Computed values

| Crystal | Space group | Case | Method | Remark | Calculated minimum vertical band gap [eV] | measured |
|---|---|---|---|---|---|---|
| Mo-Sn compound MoSn2 | P6_222 | - | HSEsol | doubtful: the step to a band edge, which was taken from another method's bands, may not hold here | 0.851 | - |
| BaCd2P2 (barium cadmium phosphide) | P-3m1 | - | DFT (PBE) | - | 0.696 | band gap 1.46 eV (powder, photoluminescence) |
| GeTe | Ibam | sheet, 2 layers | hybrid DFT (HSE06) | doubtful: the step to a band edge, which was taken from another method's bands, may not hold here | 0.708 | - |
| HfSSe | P2/m | - | PBE0@PBE | - | 2.166 | - |
| ZnSiN2 (11-20) | R-3m | 8.5 Å film | DFT (PBEsol) | - | 1.333 | - |
| ordered GaSe0.5S0.5 (100) | Pmn2_1 | 3.7 Å film | HSE06@PBE | - | 2.232 | - |
| beta-Ge3N4 (0001) | P6_3/m | 4.6 Å film | HSE06@PBE | - | 1.506 | - |
| AlTaO4 (aluminum tantalum oxide) | C2/m | (100) facet, 11.6 Å film | HSE06@PBE | - | 5.944 | - |
| Bi2InSbTe6 | Cm | sheet, 1 layer | DFT (LDA) | - | 0.875 | - |
| ZrO2 | - | (100) film, about 10 Å thick | DFT (PBE) | - | 3.597 | - |
| PbSi2C3 | Imm2 | (100) surface, 9.8 Å film | GLLB-SC | - | 1.443 | - |
| Bi2SeTe2 | R3m | 2D form, 1 layer | rev-vdW-DF2 | - | 1.239 | bulk Bi2SeTe2 (kawazulite, rhombohedral tetradymite-type, R-3m): band gap 0.3 eV (single crystal, 295 K, infrared reflectance with Kramers-Kronig analysis) |
| NaCl (sodium chloride) | - | (001) surface slab, about 14 Å thick | HSE06@PBE | - | 6.361 | - |
| In2AlP3 (indium aluminum phosphide) | P3m1 | - | HSE06@PBE | - | 2.015 | - |
| CdAs (cadmium arsenide) | Pbca | (010) facet, 11.7 Å film | HSE06@PBE | - | 1.071 | - |
| NaCl-type CsI | - | - | HSE06+D3(BJ) | - | 4.889 | CsI (Pm-3m): band gap 6.2 eV |
| anhydrite (CaSO4) | Cmcm | (100) surface, 10.5 Å film | PBEsol+D3(BJ) | - | 5.781 | - |
| GeSiN2O (010) | Cc | 5.7 Å film | HSE06@PBE | - | 3.330 | - |
| KLaHf2O6 (potassium lanthanum hafnium oxide) | I-42m | - | DFT (PBEsol) | - | 4.108 | - |
| InP (indium phosphide) | - | (110) surface slab, about 8 Å thick, with Sb for the outermost P | HSE03 | - | 1.093 | - |
| A-La2O3 (11-20) | - | 7.8 Å film | vdW-DF2 | - | 2.910 | La2O3 (C-form, Ia-3): optical gap 5.6 eV (film, onset of strong absorption, UV absorption edge) |
| P-Cu2WS4 | - | 2D form, 1 layer | r²SCAN+D3(BJ) | - | 2.139 | - |
| ordered InP0.5As0.5 | P3m1 | - | DFT (PBE) | doubtful: the gap is so narrow that the bands may be crossed or inverted | 0.141 | - |
| ordered Hf0.5Ti0.5O2 | P2_1/m | - | hybrid DFT (HSE06) | - | 5.115 | - |
| Ge3C (11-20) | P3m1 | 3.6 Å film | DFT (LDA) | - | 0.450 | - |
| GaAl4Sb5 | Imm2 | - | DFT (PBEsol) | - | 1.102 | Al0.8Ga0.2Sb (alloy, F-43m): band gap 1.49 eV (300 K, cast ingot, p-type 8.6e17 to 2.8e18 cm-3, optical) |
| orthorhombic CaTiO3 (001) | Pnma | 5.3 Å film | DFT (PBE) | - | 3.143 | bulk CaTiO3 (orthorhombic perovskite, Pnma): smallest direct gap 3.5 eV (Gamma-Gamma, approximate) |
| wurtzite InN (11-20) | - | 7.1 Å film | PW91 | - | 0.692 | bulk InN (P63mc): band gap 0.7 eV (photoluminescence) |
| ZnTe (zinc telluride) | P6_422 | (10-10) facet, 13.5 Å film | HSE06@PBE | - | 1.467 | bulk ZnTe (zinc blende, F-43m): band gap 2.25 eV |
| Na2PtH6 | Fm-3m | (110) surface, 10.2 Å film | PBE0@PBE | - | 5.422 | - |
| Ga2AlAs3 (gallium aluminum arsenide) | Imm2 | (100) facet, 8.1 Å film | PBE+D3(BJ) | - | 1.325 | - |
| alpha-V2O5 | Pmmn | (010) surface, 17.5 Å film | PBE+U | - | 1.905 | bulk V2O5 (Pmmn): smallest direct gap 2.3 eV (powder, diffuse reflectance) |